Computed values

According to DFT-LDA, Nb6 Ni1 Rh1 [Pm3̄] has an E_f of -0.1 eV per atom. At the r2SCAN+rVV10 level, C1 N2 V1 Zr2 [Imm2] shows an E_f of -1.4 eV per atom. According to GGA-PBEsol, Cu2 Ge1 Si1 Zr1 [Cmcm] (remark: doubtful: it relaxed to a cell whose proportions differ from the given one's by over 8%) has an E_f of -0.4 eV per atom. At the r²SCAN level, Ga1 Ni3 Zn3 [R3̄m] shows an E_f of -0.2 eV per atom. According to DFT-LDA, Ca2In4S5O3 [Cm] (remark: doubtful: it includes the strain energy of another functional's geometry) has an E_f of -1.5 eV per atom. According to SCAN+rVV10, As1 La2 O2 [I4/mmm] has an E_f of -3.0 eV per atom. According to MACE-MPA-0 (machine-learned potential), Ba2 O6 Sn1 Ti1 [Fm3̄m] has an E_f of -2.8 eV per atom. At the r²SCAN level, Cu2 Hg1 Se1 Sn1 Te3 [Cm] shows an E_f of -0.2 eV per atom. According to WC, K2 Li1 Na1 S4 Zn2 [C222] has an E_f of -1.2 eV per atom. According to r²SCAN, Bi1 Cu1 O4 [I4̄] (remark: doubtful: two programs disagree under PBEsol) has an E_f of -0.5 eV per atom. According to HSE, Ag2 Ge1 Te3 [Imm2] (remark: doubtful: it includes the strain energy of another functional's geometry) has an E_f of -0.1 eV per atom. According to WC, Ti3C2Si [P63/mmc] has an E_f of -0.9 eV per atom. According to GGA-PBEsol, Mg1 Rh1 Y2 [P4/mmm] has an E_f of -0.4 eV per atom. According to r²SCAN, Ba1 Ca2 La1 [P4/mmm] has an E_f of 0.1 eV per atom. At the GGA-PBEsol level, Ba2LaRuO6 [R-3] (remark: not the ground state) shows an E_f of -2.5 eV per atom. At the PET-OMAD-S (machine-learned potential) level, Ag2 In2 Se1 Te3 [C2] shows an E_f of -0.2 eV per atom. According to HSE, Ag3 Au1 In2 [Amm2] has an E_f of -0.1 eV per atom. According to GGA-PBEsol, Mg1 S2 Te2 Zn3 [R3m] has an E_f of -0.7 eV per atom. At the rev-vdW-DF2 level, Al1 In4 N4 Sb1 [R3m] shows an E_f of -0.2 eV per atom. According to HSE, Ag1 As1 Cu2 Te4 [I4̄2m] has an E_f of -0.1 eV per atom. At the HSE level, Bi1 In1 Sb2 Te6 [Imm2] shows an E_f of -0.1 eV per atom. At the MACE-MPA-0 (machine-learned potential) level, Mo1 Nb5 [Cmmm] shows an E_f of 0.0 eV per atom. At the GGA-PBEsol level, Li3 Zn1 [Pm3̄m] shows an E_f of -0.1 eV per atom. At the r2SCAN+D4 level, rubidium silicide [P3m1] shows an E_f of 0.1 eV per atom. According to HSE, Co1 Ni4 Pt3 [P4/mmm] (remark: doubtful: it relaxed to a cell whose proportions differ from the given one's by over 8%) has an E_f of -0.3 eV per atom. At the r2SCAN+SOC level, B2 Ti3 [P4/mbm] shows an E_f of -0.6 eV per atom. At the r2SCAN+D3(BJ)-ATM level, Hf3 N3 Zr1 [R3m] shows an E_f of -1.7 eV per atom. According to SOGGA11, Cd1 Hg4 Se1 Te4 [R3m] has an E_f of -0.3 eV per atom. At the r2SCAN+SOC level, ruthenium aluminide [P4/mmm] shows an E_f of -0.7 eV per atom. When RuAl (Pm-3m) is measured, the formation enthalpy is -124 kJ/mol, or -0.643 eV per atom (give or take 0.017, by direct synthesis calorimetry). According to WC, Al2Ga2PAs2Sb [P1] has an E_f of -0.3 eV per atom. At the DFT-LDA level, As2 Ga2 In1 P1 [Cm] shows an E_f of -0.3 eV per atom. According to GGA-PBEsol, Sr2EuAl [P4mm] has an E_f of -0.1 eV per atom.